First-principles data

Ba1 Nb2 O6 (No. 160)
functional: r²SCAN
theoretical electronic band gap: 3.6 eV
experiment: Ba1 Nb2 O6 (C2221): band gap 3.77 eV (powder, diffuse reflectance)

Ir1 Nb1 Si1 (No. 62)
functional: r2SCAN, from the Fermi surface
mean intraband plasma frequency: 1.85 eV

Ge1 P2 S6 Sr1 (No. 4)
functional: r2SCAN+rVV10
frequency of the lowest Γ-point optical mode: 56 cm^-1
maximum phonon frequency ω_max at Γ (with NAC): 653 cm^-1
smallest principal static dielectric constant: 9.54

Ge1 O4 Ti1 (No. 18)
functional: r2SCAN, for one domain at 0 K
abs(d33): 0.0 pC/N

As1 Ga2 O6 Sc1 (No. 147)
functional: HSE06
theoretical electronic band gap: 5.0 eV

Zr3Ru (P4/mmm)
functional: PBE
min. plasma freq. over all directions: 3.86 eV
maximum directional plasma frequency ωp,max: 5.07 eV
√⟨v_F²⟩: 4.30 10⁵ m/s
resistivity–MFP product: 10.1 10⁻¹⁶ Ω m²
resistivity–mean free path product along the most favorable axis: 8.7 10⁻¹⁶ Ω m²
ρλ along the worst axis: 14.9 10⁻¹⁶ Ω m²

Al2 Sc1 Y1 (No. 225)
functional: r²SCAN
theoretical density: 3.67 g/cc
decomposition energy (negative if stable): 51 meV per atom
E_coh: 4.26 eV/atom
total DOS at the Fermi energy: 0.32 per eV per atom

YbCdPb (P-62m)
functional: r²SCAN
theoretical density: 10.08 g/cc
decomposition energy (negative if stable): -18 meV per atom
E_coh: 2.44 eV/atom
total DOS at the Fermi energy: 0.32 per eV per atom

C2 Nb1 Sc2 (No. 156)
functional: r2SCAN+rVV10
magnetic moment: 0.0 μ_B/atom

H3 K1 Sn1 (No. 8)
functional: DD-RSH-CAM with spin-orbit coupling
theoretical difference between the lowest direct and fundamental band gaps (E_dir − Eg) in DD-RSH-CAM: 0.60 eV

Mg1 Pb1 Se2 (No. 156)
functional: rev-vdW-DF2
theoretical density: 5.59 g/cc
decomposition energy (negative if stable): 73 meV per atom

BaNiPH (P4/mmm)
functional: r²SCAN
plasma frequency anisotropy ωp,mid/ωp,min: 14.6

YTe (P63/mmc)
functional: PBE
V/N: 30 A^3/atom
experiment: YTe (Fm-3m): volume 28.57 Å³/atom (diffraction)

CsB(OH)₄·2H₂O (No. 5)
functional: r²SCAN
theoretical density: 2.67 g/cc
decomposition energy (negative if stable): -13 meV per atom
E_coh: 4.09 eV/atom
experiment: CsB(OH)4(H2O)2 (α, I-4): density 2.51 g/cm³

F7 I1 (No. 31)
functional: r2SCAN+rVV10
V/N: 14 A^3/atom

As2 Co2 Rb1 (No. 139)
functional: r²SCAN
solar absorptivity of a planar surface: 59 %
plasmonic quality factor −ε1/ε2 at 300 nm: 0.00
reflectance at 300 nm: 30 %
light transmittance τv of a layer of thickness 10 nm under daylight illumination: 43 %
difference in reflectivity between polarization directions at a wavelength of 300 nm: 2 points
ωp,mid/ωp,max (principal values): 1